First-principles data

compound & space group & case & functional & remark & result & observed \\
\hline
YSc2AlN4 & No. 139 & - & PBEsol & without LO-TO splitting & ω_max(Γ) 538 cm^-1 & - \\
Sn3Si3C4Ge2 & Cm & - & PBEsol & - & shortest Ge–X distance (X in the first shell) 2.283 Å; maximum first-shell bond length around germanium 2.594 Å & - \\
Sc3InN4 & Cmmm & -1% uniaxial strain along [001] & HSEsol & - & calculated energy gap 1.8 eV & - \\
HfTaS2Se2 & - & ultrathin sheet & PBE & - & density of states N(E) averaged over approximately E_F ± 0.2 eV 0.352 states/eV per atom & - \\
Mn5Si3 & P63/mcm & on the lattice of Nb5Si3 & optB86b-vdW & - & net magnetic moment μ 1.8 μ_B/atom & - \\
YAlO3 (yttrium orthoaluminate) & No. 167 & +1.5% uniaxial strain along [0001] & PET-OMat-S (machine-learned potential) & - & volume 10 A^3/atom & unstrained YAlO3 (P63/mmc): volume 12.34 Å³/atom (diffraction) \\
CoNi4Si10 & No. 139 & -2% biaxial strain in the (001) plane & PBE & - & volume 13 A^3/atom & - \\
ZnAl2Se4 & I-4 & -1% uniaxial strain along [001] & PBE & - & calculated energy gap 2.1 eV & unstrained ZnAl2Se4 (I-4): band gap 3.68 eV (single crystal, 10 K, direct, from A exciton series limit, E||c, excitonic reflection spectra) \\
LaLuAl2O6 & No. 121 & -0.75% biaxial strain in the (001) plane & PET-OMat-S (machine-learned potential) & - & volume 10 A^3/atom & - \\
ScTaO4 (scandium tantalate) & No. 119 & - & RPBE & - & calculated min. direct gap 3.139 eV & - \\
BeHfSi & No. 194 & - & PBEsol & - & volume 14 A^3/atom & - \\
GaAl2AsSb2 & No. 156 & -2.25% biaxial strain in the (0001) plane & LDA & - & lowest zone-center optical phonon frequency (negative if imaginary) 44.54 cm^-1 & - \\
ordered Hf0.5Ti0.5O2 & No. 115 & at 3 GPa & r2SCAN & doubtful & harmonic mean of the directional hole effective masses 1.201 mₑ & - \\
MnCoPI & No. 156 & - & PBE & - & net magnetic moment μ 1.1 μ_B/atom & - \\
La4Mn3CoSi4 & No. 25 & - & PBEsol & - & crystallographic density D_x 6.334 g/cm^3; ⟨d_NN⟩ 2.566 Å; cell parameter a 4.046 Å; cell parameter along the b axis 8.101 Å; c 7.133 Å; mean distance d_avg of the 4 nearest atoms from the Co site 2.321 Å & - \\
Nb3W3Co6Pt & No. 8 & - & PET-OMat-S (machine-learned potential) & - & lowest zone-center optical phonon frequency (negative if imaginary) 68.71 cm^-1 & - \\
MoAg & No. 187 & - & EAM (force field) & - & bulk modulus 133 GPa & - \\
EuVS4 & No. 141 & - & PBEsol & doubtful & density of states N(E) averaged over approximately E_F ± 0.4 eV 0.828 states/eV per atom; near-E_F spin polarization 88.59 % & - \\
Ru4GeSn3 & R3 & - & PBE & - & formation energy per atom 0.0 eV per atom & - \\
ordered Sn0.5Si0.5O2 & No. 7 & +2% biaxial strain in the (001) plane & LDA & - & strain energy per atom 1.818 meV/atom; mean in-plane stress σ_∥ (positive = tensile) 1.258 GPa & - \\
Ba2ZrSnO6 & No. 123 & +1.2% biaxial strain in the (110) plane & PBEsol & without LO-TO splitting & ω_max(Γ) 744 cm^-1 & - \\
B1 magnesium selenide & - & - & GW (G₀W₀@LDA) & - & calculated energy gap 2.8 eV & MgSe (zincblende, F-43m): band gap 4.0 eV \\
ordered AlSe0.75S0.25 & No. 160 & - & PBE+D3(BJ) & - & crystallographic density D_x 3.301 g/cm^3; ⟨d_NN⟩ 2.418 Å; cell parameter a 3.685 Å; c 48.38 Å; mean distance d_avg of the 4 nearest atoms from the Al site 2.454 Å & - \\
Sn4S2SeTe & No. 6 & -0.5% biaxial strain in the (001) plane & HSE06@PBE & - & calculated energy gap 0.7 eV & - \\